{"formula": "KCu2SiS4", "sg": "Pbcm, no. 57", "xc": "r²SCAN", "volume [Å³/atom]": 23.6}
{"formula": "Na2Y5Bi4Se2", "sg": "R-3m", "xc": "r²SCAN+rVV10", "volume [Å³/atom]": 31.2}
{"formula": "BaMg20B32", "sg": "P6/mmm, no. 191", "xc": "r²SCAN", "volume [Å³/atom]": 11.7}
{"formula": "Y6AlGe2S14", "sg": "P3, no. 143", "xc": "r²SCAN", "volume [Å³/atom]": 21.3}
{"formula": "Li6WN4 (lithium nitridotungstate)", "sg": "P42/nmc, no. 137", "xc": "r²SCAN", "volume [Å³/atom]": 9.9}
{"formula": "Heusler Ru2HfSn", "xc": "r²SCAN+rVV10", "volume [Å³/atom]": 16.2}
{"formula": "MgAuGa", "sg": "F-43m, no. 216", "xc": "r²SCAN", "volume [Å³/atom]": 19.8, "experiment": "MgAuGa (P-62m): volume = 17.62 Å³/atom (296 K, diffraction)"}
{"formula": "Ra9Sn4O17", "sg": "I-4, no. 82", "xc": "r²SCAN", "volume [Å³/atom]": 17.9}
{"formula": "K8Ba8Nb8TeS31", "sg": "Pm, no. 6", "xc": "HSEsol", "volume [Å³/atom]": 28.5}
{"formula": "Cs2CaZrO4", "sg": "P2/c, no. 13", "xc": "r²SCAN+rVV10", "volume [Å³/atom]": 17.4}
{"formula": "breithauptite (NiSb)", "sg": "P63/mmc", "xc": "r²SCAN", "volume [Å³/atom]": 17.1, "experiment": "volume = 17.28 Å³/atom (diffraction)"}
{"formula": "tetragonal dichromium boride", "xc": "PBEsol", "volume [Å³/atom]": 9.1, "experiment": "volume = 9.67 Å³/atom (diffraction)"}
{"formula": "A15 Ta3Sn", "xc": "PBEsol", "volume [Å³/atom]": 18.2, "experiment": "volume = 18.36 Å³/atom (diffraction)"}
{"formula": "K2NaRuO5", "sg": "P31, no. 144", "xc": "r²SCAN", "volume [Å³/atom]": 15.7}
{"formula": "Ni3Pt2Te", "sg": "P4/nmm", "xc": "r²SCAN", "volume [Å³/atom]": 16.2}
{"formula": "BaMgGeO4", "sg": "P63, no. 173", "xc": "r²SCAN", "volume [Å³/atom]": 15.9}
{"formula": "NbW2B", "sg": "Cmcm", "xc": "PBEsol", "volume [Å³/atom]": 13.4}
{"formula": "CdCO2I2", "sg": "P21/c, no. 14", "xc": "r²SCAN+rVV10", "volume [Å³/atom]": 26.0}
{"formula": "MnCo3", "sg": "Fm-3m, no. 225", "xc": "r²SCAN", "volume [Å³/atom]": 11.5}
{"formula": "W6TeBr3Cl7", "sg": "R32, no. 155", "xc": "r²SCAN+rVV10", "volume [Å³/atom]": 27.0}
{"formula": "CsTlGa2S4", "sg": "C2/c", "xc": "r²SCAN", "volume [Å³/atom]": 27.7}
{"formula": "CsAcTe2", "sg": "Fd-3m", "xc": "r²SCAN+rVV10", "volume [Å³/atom]": 45.3}
{"formula": "InAl2P3", "sg": "Cmc21, no. 36", "xc": "r²SCAN", "volume [Å³/atom]": 22.1}
{"formula": "Pb12Ti11MoO35F", "sg": "P4mm, no. 99", "xc": "r²SCAN", "volume [Å³/atom]": 13.0}
{"formula": "Ga2S3", "sg": "P-31m", "xc": "rev-vdW-DF2", "volume [Å³/atom]": 21.1, "experiment": "Ga2S3 (Cc): volume = 21.34 Å³/atom (294 K, diffraction)"}
{"formula": "LiAgCdSiO4", "sg": "I-4", "xc": "r²SCAN+rVV10", "volume [Å³/atom]": 12.2}
{"formula": "CaZn3Al2", "sg": "P6/mmm, no. 191", "xc": "r²SCAN", "volume [Å³/atom]": 18.1}
{"formula": "PtMoO4", "sg": "I-4", "xc": "r²SCAN+U", "volume [Å³/atom]": 15.8}
{"formula": "Cs2Ti6O6N3", "sg": "P21/c, no. 14", "xc": "r²SCAN", "volume [Å³/atom]": 13.0}
{"formula": "Bi7Cu8Au(P2Se6)8", "sg": "C2, no. 5", "xc": "HSE06+D3", "volume [Å³/atom]": 23.2}
{"formula": "Zr5BSb3", "sg": "P63/mcm, no. 193", "xc": "r²SCAN", "volume [Å³/atom]": 20.1}
{"formula": "Zn2AlO3F", "sg": "P41, no. 76", "xc": "r²SCAN", "volume [Å³/atom]": 10.4}